First-principles data

According to DFT (r2SCAN), SrAl2Cm2O7 (I4/mmm) has a largest spin moment within a sphere of 6.39 μB. At the DFT (r2SCAN) level, Dy2O3 (R-3c) shows an elastic constant (C11) of 281 GPa, an elastic constant (C12) of 142 GPa, an elastic constant (C13) of 100 GPa, an elastic constant (C33) of 184 GPa, an elastic constant (C44) of 68.8 GPa and an elastic constant (C14) of 7.5 GPa. According to DFT (r2SCAN), KCu(HSeO3)2Cl (P2/c) has a hole mass (along b) of 0.78 m_e. At the r²SCAN+U level, FeIrO4 (P2/c) shows a net moment of 0.52 μB per atom. According to DFT (r2SCAN), Ba2AuIn (P4/mmm) has a states at the Fermi level per eV per atom of its element (Ba 5d) of 0.43, a states at the Fermi level per eV per atom of its element (Au 5d) of 0.048, a states at the Fermi level per eV per atom of its element (In 5s) of 0.045 and a states at the Fermi level per eV per atom of its element (In 5p) of 0.85. Experiment gives Cu3SbSe4 (I-42m) a volume of 22.59 Å³/atom (diffraction). According to DFT (r2SCAN), Cu3SbSe4 (Pmn2_1) has a volume of 22.6 Å³ per atom. According to DFT (r2SCAN), Y11Cu4In9 (Cmmm) has a volume of 24.2 Å³ per atom. According to DFT (r2SCAN), ScCoSn3 (Cmmm) has an absorption of a small sphere in water (400 to 700 nm) of 12 μm²/μm³ and an absorption of a small sphere in water (700 to 1350 nm) of 4.1 μm²/μm³. According to DFT (r2SCAN), CrNiPd14 (Amm2) has a nearest neighbours (Ni–Pd) of 2.63 Å, a nearest neighbours (Cr–Pd) of 2.65 Å and a nearest neighbours (Pd–Pd) of 2.71 Å. At the DFT (r2SCAN) level, PbAlPuO6 (P-31c) shows a mean electron mass of 19.00 electron masses. According to DFT (r2SCAN), BaAu6Ga (R-3m) has a computed band gap of 0.00 eV. At the DFT (r2SCAN) level, ordered Ti3In0.5Ga0.5 (Pm-3) shows an energy of formation of -0.24 eV per atom.